Compound & Symmetry & System & Functional & Remark & Result & experimental value \\
\hline
epsilon-iron monosilicide & - & - & HSE06 & doubtful: the step to a band edge, which was taken from another method's bands, may not hold here & theoretical E$_{g}$ 1.4 eV & band gap 0.05 eV (B20 (ε)) \\
InAl$_{2}$P$_{2}$As & P3m1 & - & vdW-DF2 & - & theoretical largest spacing between adjacent energy levels near the Fermi level 1.657 eV; theoretical energy gap between occupied and unoccupied states 1.657 eV & - \\
TiNbO$_{4}$ & Cmmm & (100)-oriented surface, 9.9 Å film & PBEsol & - & density of states N(E) averaged over approximately E$_{F}$ ± 0.2 eV 0.437 states/eV per atom & - \\
yttrium orthotantalate & C2/m & - & SevenNet-0 (machine-learned potential) & - & average volume per atom 16 A^3/atom & YTaO4 (P2/c): volume 12.21 Å³/atom (diffraction) \\
LiFeP & P4/nmm & (100)-oriented surface, 9.1 Å film & LDA & doubtful & density of states N(E) averaged over approximately E$_{F}$ ± 0.2 eV 0.694 states/eV per atom & - \\
InFe$_{3}$O$_{6}$ & R3 & neutral vacant O site ($\mathrm{Va_{O}}$) (site 2 of 2), 40-atom cell & PBEsol & - & total spin magnetic moment of the cell 18.08 Bohr magnetons; largest on-site spin moment 3.715 Bohr magnetons & - \\
LaTaN$_{2}$O & Fmmm & (110)-oriented surface, 8.4 Å film & WC & - & EA 3.5 eV & - \\
Sr$_{2}$Ca$_{2}$SiGe & Pmn2$_{1}$ & (100)-oriented surface, 4.9 Å film & PW91 & doubtful: it includes the strain energy of another functional's geometry & surface energy γ 0.5 J/m^2 & - \\